DFT results

| compound | space group | case | measured | theory | result |
|---|---|---|---|---|---|
| tetragonal CoPt₅ | P4/mmm | - | - | DFT-PBEsol | unit-cell edge length a 2.722 Å; lattice parameter c 11.62 Å; crystallographic density D_x 19.94 g/cm^3; nearest-neighbor distance averaged over all atoms 2.663 Å; shortest interatomic distance 2.604 Å |
| hexagonal Hf₃Ru₃Ge₂Si | P6̄2m | - | - | DFT-r2SCAN | unit-cell edge length a 6.721 Å; lattice parameter c 3.656 Å; crystallographic density D_x 11.75 g/cm^3; nearest-neighbor distance averaged over all atoms 2.577 Å; mean bond length at the Hf site for 11-fold coordination 2.881 Å |
| tetragonal CrMnAs | P4/nmm | Mg-for-Mn substitution, 1 in every 8 substituted | - | DFT-PBEsol | unit-cell edge length a 3.630 Å; lattice parameter c 6.108 Å; mean distance between the dopant and its 9 nearest neighbours 2.686 Å; volumetric strain based on volume per atom 3.108 % |
| hexagonal RuCo₄Cu₉ | P6̄m2 | Au-for-Cu substitution (site 3 of 5), 3.7% Au substitution | - | DFT-PBEsol | unit-cell edge length a 2.514 Å; lattice parameter c 29.35 Å; mean distance between the dopant and its 12 nearest neighbours 2.606 Å; volumetric strain based on volume per atom 1.454 % |
| 1T-ZrTe₂ | P3̄m1 | Pd-for-Zr substitution, 1 in every 9 substituted | - | r²SCAN+rVV10 | unit-cell edge length a 3.966 Å; lattice parameter c 6.741 Å; mean distance between the dopant and its 6 nearest neighbours 2.774 Å; volumetric strain based on volume per atom -0.732 % |
| monoclinic CaCu₄Al₈ | C2/m | Sn-for-Al substitution (14-fold site), 1 in every 16 substituted | - | DFT-r2SCAN | unit-cell edge length a 10.28 Å; lattice parameter b 8.784 Å; lattice parameter c 5.136 Å; mean distance between the dopant and its 14 nearest neighbours 2.962 Å; volumetric strain based on volume per atom 2.304 % |
| orthorhombic LaRu₂SiP | Fmm2 | - | - | DFT-r2SCAN | unit-cell edge length a 5.869 Å; lattice parameter b 5.870 Å; lattice parameter c 10.11 Å; crystallographic density D_x 7.628 g/cm^3; nearest-neighbor distance averaged over all atoms 2.526 Å; mean bond length at the Ru site for 4-fold coordination 2.359 Å |
| tetragonal MgTiPd₁₄ | P4/mmm | - | - | DFT-r2SCAN | unit-cell edge length a 5.535 Å; lattice parameter c 7.830 Å |
| Ga3Al2N5 | Imm2 | - | - | DFT-r2SCAN | unit-cell edge length a 3.146 Å; lattice parameter b 15.73 Å; lattice parameter c 4.440 Å |
| Ca5LaN4 | C2/m | - | - | DFT-r2SCAN | unit-cell edge length a 15.61 Å; lattice parameter b 3.635 Å; lattice parameter c 7.394 Å; crystallographic density D_x 3.198 g/cm^3; nearest-neighbor distance averaged over all atoms 2.437 Å; lattice angle β of the conventional cell 101.9 deg |
| rhombohedral BaPbF₆ | R3̄m | - | a = 7.45, c = 7.53 Å (diffraction) | DFT-HSE06 | unit-cell edge length a 7.654 Å; lattice parameter c 7.652 Å |
| monoclinic Ba₂PtPd | P2₁/m | - | - | DFT-r2SCAN | unit-cell edge length a 6.229 Å; lattice parameter b 4.678 Å; lattice parameter c 8.799 Å; crystallographic density D_x 7.977 g/cm^3; nearest-neighbor distance averaged over all atoms 3.056 Å; lattice angle β of the conventional cell 110.7 deg |
| Cu3Au-type PtCu₃ | - | Zr-for-Pt substitution, 1 in every 8 substituted | - | DFT-r2SCAN | unit-cell edge length a 3.704 Å; mean distance between the dopant and its 12 nearest neighbours 2.662 Å; volumetric strain based on volume per atom 1.662 % |
| SnGe13C2 | Cm | - | - | DFT-r2SCAN | unit-cell edge length a 6.730 Å; lattice parameter b 3.886 Å; lattice parameter c 25.61 Å |
| InGa3As4 | Pm | Ge substituting for As (site 3 of 4), 1 in 16 | - | DFT-r2SCAN | unit-cell edge length a 6.747 Å; lattice parameter b 4.059 Å; lattice parameter c 7.048 Å; mean distance between the dopant and its 4 nearest neighbours 2.464 Å; volumetric strain based on volume per atom 0.022 % |
| Ho₂CF₂ | - | (112̄0)-cut slab, ≈7-Å-thick layer | - | DFT-PBEsol | unit-cell edge length a 6.248 Å; lattice parameter b 6.379 Å; nearest-neighbor distance averaged over all atoms 2.247 Å; out-of-plane distance between the outermost atoms 5.533 Å |
| tetragonal Ti₂C | I4₁/amd | Ga-for-Ti substitution, 1 in every 16 substituted | - | DFT-r2SCAN | unit-cell edge length a 6.088 Å; lattice parameter c 8.592 Å; mean distance between the dopant and its 3 nearest neighbours 2.217 Å; volumetric strain based on volume per atom -0.892 % |
| rhombohedral ZrSHBr | R3m | - | - | r²SCAN+D3(BJ) | unit-cell edge length a 3.546 Å; lattice parameter c 19.79 Å; crystallographic density D_x 4.721 g/cm^3; nearest-neighbor distance averaged over all atoms 2.354 Å; average spacing between neighboring layers 6.596 Å |
| rhombohedral Sr₂Ca₂Zn₃ | R3̄m | - | - | DFT-r2SCAN | unit-cell edge length a 5.257 Å; lattice parameter c 26.89 Å; crystallographic density D_x 3.495 g/cm^3; nearest-neighbor distance averaged over all atoms 3.158 Å; shortest interatomic distance 3.092 Å |
| cubic Fe₁₃Ge₃ | Pm3̄m | Ag-for-Fe substitution (site 2 of 4), 1 in every 26 substituted | - | DFT-r2SCAN | unit-cell edge length a 5.801 Å; mean distance between the dopant and its 8 nearest neighbours 2.568 Å; volumetric strain based on volume per atom 1.673 % |
| rhombohedral Au₃AgZn₄ | R3̄m | - | - | DFT-r2SCAN | unit-cell edge length a 4.449 Å; lattice parameter c 21.82 Å |
| triclinic CoAgCu₅ | P1 | Fe-for-Cu substitution (next to 1 Ag, 1 Co and 10 Cu), 1 in every 20 substituted | - | DFT-r2SCAN | unit-cell edge length a 3.660 Å; lattice parameter b 4.521 Å; lattice parameter c 5.803 Å; mean distance between the dopant and its 12 nearest neighbours 2.581 Å; volumetric strain based on volume per atom 0.373 % |
| LaScPd2Ga2 | P-3m1 | - | - | DFT-r2SCAN | unit-cell edge length a 4.456 Å; lattice parameter c 6.996 Å; crystallographic density D_x 7.399 g/cm^3; nearest-neighbor distance averaged over all atoms 2.757 Å; shortest interatomic distance 2.573 Å |
| cubic LaTa₄O₁₂ | Im3̄m | Nb-for-Ta substitution, 1 in every 8 substituted | - | DFT-r2SCAN | unit-cell edge length a 7.881 Å; mean distance between the dopant and its 6 nearest neighbours 1.973 Å; volumetric strain based on volume per atom 0.032 % |
| monoclinic Li₂LaBiSe₄ | P2/m | - | - | DFT-r2SCAN | unit-cell edge length a 7.006 Å; lattice parameter b 4.216 Å; lattice parameter c 7.275 Å |
| YCoAl2 | - | (001) film, about 14 Å thick | - | DFT-PBEsol | unit-cell edge length a 3.999 Å; lattice parameter b 9.852 Å; nearest-neighbor distance averaged over all atoms 2.486 Å; out-of-plane distance between the outermost atoms 12.94 Å |
| tetragonal BaLaTi₂O₆ | P4/mmm | - | - | DFT-r2SCAN | unit-cell edge length a 3.972 Å; lattice parameter c 7.899 Å |
| monoclinic ordered Cd₀.₃₇₅Hg₀.₅Zn₀.₁₂₅Te | Pm | - | - | DFT-r2SCAN | unit-cell edge length a 7.973 Å; lattice parameter b 4.605 Å; lattice parameter c 15.26 Å |
| TaPd2 | Immm | As substituting for Pd, 1 in 18 | - | DFT-r2SCAN | unit-cell edge length a 2.846 Å; lattice parameter b 3.901 Å; lattice parameter c 8.418 Å; mean distance between the dopant and its 12 nearest neighbours 2.828 Å; volumetric strain based on volume per atom 0.266 % |
| monoclinic Au₃In₄ | C2/m | - | - | DFT-r2SCAN | unit-cell edge length a 7.594 Å; lattice parameter b 4.454 Å; lattice parameter c 9.809 Å |
| B20 NiSi | - | Be-for-Si substitution, 1 in every 16 substituted | - | DFT-r2SCAN | unit-cell edge length a 4.441 Å; mean distance between the dopant and its 7 nearest neighbours 2.396 Å; volumetric strain based on volume per atom -1.590 % |
| Pb4S3Se | Fmm2 | - | - | DFT-r2SCAN | unit-cell edge length a 8.534 Å; lattice parameter b 12.03 Å; lattice parameter c 8.591 Å |